Calculated properties

We ran MACE-MPA-0 (machine-learned potential) on yttrium orthoniobate (YNbO4) (P2_1) and found that its Voigt–Reuss–Hill shear modulus is 63.30 GPa and its aggregate Young's modulus Y (VRH) is 163.2 GPa. When carbon substituting for nitrogen (next to 6 Ti) in Ti3CrN4 (P4/mmm) (1 in every 16 substituted) is calculated with DFT-PBEsol, the DOS within ~0.4 eV of EF is 0.434 states/eV per atom, the spin polarization near the Fermi level is 11.09 %, the M_tot per cell is 8.765 μB and the largest local magnetic moment (spin contribution) is 1.913 μB. When SnPtS2Se2 (Pm) is calculated with DFT-HSE06, the theoretical smallest valence-to-conduction band gap at the same k-point is 1.121 eV. We ran rev-vdW-DF2 on Ge2InSbSe5 (P3m1) and found that its a-axis lattice constant is 3.986 Å and its c is 16.37 Å. In experiments on CuAl0.5Ga0.5O2 (alloy, R-3m), the band gap is 2.84 eV (optical absorption). When Cu2AlGaO4 (P-3m1) is calculated with DFT-HSE06, the theoretical width of the largest electronic gap close to EF is 2.796 eV and the theoretical ε(lowest unoccupied) − ε(highest occupied) is 2.796 eV. We ran DFT-PBEsol on CaMg2Bi2 (P-3m1) and found that its theoretical smallest valence-to-conduction band gap at the same k-point is 0.576 eV. We ran DFT (LDA) on Ca2NbTiO6 (P4/mmm) (remark: doubtful: it includes the strain energy of another functional's geometry) and found that its heat of formation is -3.31 eV per atom. We ran DFT-PBE on Mg2GeSiN4 (Pc) and found that its volume per atom is 11.4 Å3/atom. We ran DFT-r2SCAN on Li2HCl (R-3m) and found that its lowest optical-branch frequency at the BZ center (negative for an imaginary mode) is 201.7 cm⁻¹. We ran PET-OMat-S (machine-learned potential) on a (101)-oriented LaFe2P2 surface (I4/mmm) (7.1 Å slab) and found that its surface formation energy is 1.56 J/m². We ran HSE06@PBE on a (11-20)-oriented GaAlBAs3 surface (P3m1) (9.6 Å slab) and found that its IP is 5.32 eV. When a (11-20)-oriented delafossite PtCoO2 surface (5.6 Å slab) is calculated with SevenNet-0 (machine-learned potential), the surface formation energy is 0.59 J/m². When lead substituting for sodium in K2NaCl3 (P-3m1) (1 in every 4 substituted) is calculated with PET-OMat-S (machine-learned potential), the substitution energy is 3.21 eV. We ran DFT-r2SCAN on a (010)-oriented TaNbP2 surface (Pc) (14.1 Å slab) and found that its IP is 4.07 eV. We ran DFT (LDA) on CdSnIBr3 (Cm) (remark: doubtful: it includes the strain energy of another functional's geometry) and found that its heat of formation is -0.99 eV per atom. We ran DFT-PBE on the (0001) surface of ilmenite-type MnNiO3 (R-3) (9.1 Å film) (remark: not the ground state; doubtful) and found that its net magnetization is 0.60 μB per atom. When a (11-20)-oriented In2PSb surface (R3m) (8.9 Å slab) is calculated with DFT-PBE, the average distance from each atom to its closest neighbor is 2.638 Å, the film thickness t from the outermost nuclear positions is 7.786 Å and the shortest interatomic distance is 2.554 Å. When a 2D form of WSSe (P-3m1) (4 ML) is calculated with r2SCAN+rVV10, the IP is 4.66 eV. When fluorine substituting for oxygen (site 2 of 3) in barium metatitanate (BaTiO3) (Pmm2) (+0.8% biaxial strain in the (100) plane, 1/24 doping) is calculated with SevenNet-0+D3(BJ) (machine-learned potential), the substitution energy is -0.81 eV. In experiments on SrRuO3 (perovskite, Pnma), the ordered moment is 1.4 μB (for Ru, neutron diffraction). When tetragonal monostrontium ruthenate (I4/mcm) is calculated with RPBE, the DOS within ~0.4 eV of EF is 0.538 states/eV per atom, the spin polarization near the Fermi level is -20.99 % and the largest local magnetic moment (spin contribution) is 1.090 μB. We ran rev-vdW-DF2 on a 2D form of WMo3O12 (Cm) (1-layer slab) and found that its average distance from each atom to its closest neighbor is 1.780 Å, its out-of-plane distance between the outermost atoms is 6.372 Å, its a-axis lattice constant is 3.835 Å and its b lattice parameter is 7.419 Å. We ran PET-MAD-S 1.6 (machine-learned potential) on Cs2CdHgF6 (Fm-3m) and found that its volume per atom is 18.6 Å3/atom. We ran DFT-PBE on the (010) surface of Bi2Sb2Te5Se (Cm) (6.4 Å film) and found that its IP is 4.74 eV. When a (11-20)-oriented GaAlPSb surface (P3m1) (16.4 Å slab) is calculated with DFT-HSE06, the IP is 4.94 eV.